Simulation summary

| formula | symmetry | system | functional | remark | result | expt. |
|---|---|---|---|---|---|---|
| orthorhombic Ni1 O4 Zn2 | #74 | -0.75% biaxial strain parallel to (010) | GGA-PBEsol | - | volume 10.0 Å³/atom | - |
| monoclinic Hf4 Ni2 Pd1 Pt1 Si4 | #6 | - | AM05 | doubtful: it includes the strain energy of another functional's geometry | energy of formation -0.86 eV/atom | - |
| Ga4Y3N7 | R3m | - | PET-OMat-S (machine-learned potential) | - | volume 11.9 Å³/atom | - |
| monoclinic Co3 Ga2 Nb4 Ni3 | #6 | - | PET-OMat-S (machine-learned potential) | without LO-TO splitting | top optical phonon 360 cm-1 | - |
| tetragonal Cd1 O2 S12 Si4 Sr4 Zn1 | #81 | +1% uniaxial strain parallel to [100] | GGA-PBEsol | doubtful | hole mass (harmonic mean over directions) 1.170 m_e | - |
| rhombohedral Cu3 Mg2 O6 Sb1 | #167 | -2.4% biaxial strain parallel to (10$\bar{1}$0) | GGA-PBEsol | - | calculated smallest direct gap 1.236 eV | - |
| tetragonal Ba2 Ca1 Cu2 O8 Tl2 | #139 | under 12 GPa | PET-MAD-S 1.6 (machine-learned potential) | - | volume 13.3 Å³/atom | Ba2 Ca1 Cu2 O8 Tl2 (I4/mmm) at ambient pressure: volume = 14.52 Å³/atom (diffraction) |
| Zn4SSe3 | Pmm2 | - | LDA | doubtful: it includes the strain energy of another functional's geometry | energy of formation -0.74 eV/atom | - |
| rhombohedral Cu6 Sn1 | #166 | - | BEEF-vdW | - | energy of formation 0.05 eV/atom | - |
| HfSn2S4Se2 | C2/m | - | r2SCAN+D3(BJ) | - | energy of formation -0.89 eV/atom | - |
| KYHfTiO6 | F-43m | - | GW (G0W0 from PBE) | - | calculated band gap 3.79 eV | - |
| monoclinic Hf1 Pd1 Si4 Zr2 | #6 | +2.4% uniaxial strain parallel to [100] | MACE-MPA-0 (machine-learned potential) | - | energy relative to the unstrained cell 3.908 meV/atom; uniaxial stress, positive in tension 2.934 GPa | - |
| hexagonal Cr1 Sn2 | #180 | +1.5% biaxial strain parallel to (0001) | GGA-PBEsol | - | density of states within about 0.2 eV of the Fermi level 0.704 states/eV per atom; spin polarisation near the Fermi level 8.57 %; largest spin moment on one atom 2.579 μB; energy relative to the unstrained cell 3.419 meV/atom; mean in-plane stress, positive in tension 2.001 GPa | - |
| orthorhombic Fe2 Ga5 Sr1 | #71 | - | GGA-PBEsol | - | density 6.593 g/cm³; mean distance to the nearest neighbour 2.473 Å; lattice constant a 3.962 Å; lattice constant b 6.923 Å; lattice constant c 10.06 Å; mean distance from the Fe site to its 7 nearest neighbours 2.426 Å | - |
| orthorhombic Hg1 Pb2 Se4 Zn1 | #47 | - | MACE-MPA-0 (machine-learned potential) | without LO-TO splitting | top optical phonon 145 cm-1 | - |
| cubic MgTi$_2$O$_4$ | - | -2.4% uniaxial strain parallel to [111] | PET-OMAD-S (machine-learned potential) | - | volume 10.6 Å³/atom | - |
| enargite-type copper selenophosphate | - | - | PBE0 | - | volume 20.8 Å³/atom | volume = 20.45 Å³/atom (diffraction) |
| cytosine monohydrate (C$_4$H$_7$N$_3$O$_2$) | - | - | LDA | doubtful: it includes the strain energy of another functional's geometry | energy of formation -0.40 eV/atom | - |
| trigonal Cs2 Ni1 O6 Te1 | #164 | with the lattice vectors of Cs$_2$PdTeO$_6$ | GGA-PBEsol | - | bulk modulus 30 GPa | - |
| tetragonal Ag1 K5 O2 Se1 | #123 | -2% uniaxial strain parallel to [001] | HISS | - | calculated smallest direct gap 3.428 eV; hole mass (harmonic mean over directions) 1.569 m_e | - |
| tetragonal C$_4$H$_8$I$_4$Sn | #114 | - | HSE06+D3 | - | lattice constant a 9.501 Å; lattice constant c 7.392 Å; density 3.397 g/cm³; mean distance to the nearest neighbour 1.396 Å; shortest distance from H to its first shell of neighbours 1.087 Å; longest distance from H to its first shell of neighbours 1.088 Å | a = 9.402, c = 7.405 Å (298 K, diffraction) |
| tetragonal Al1 Fe2 In1 Rh2 Ti2 | #115 | - | PET-OMat-S (machine-learned potential) | - | volume 14.1 Å³/atom | - |
| monoclinic Ni1 Pt1 Rh4 | #6 | - | r²SCAN | - | density 13.38 g/cm³; mean distance to the nearest neighbour 2.652 Å; lattice constant a 5.382 Å; lattice constant b 4.373 Å; lattice constant c 7.147 Å; β of the conventional cell 100.8 ° | - |
| orthorhombic Co1 Ni2 | #63 | - | HSE | - | net moment 1.15 μB/atom | - |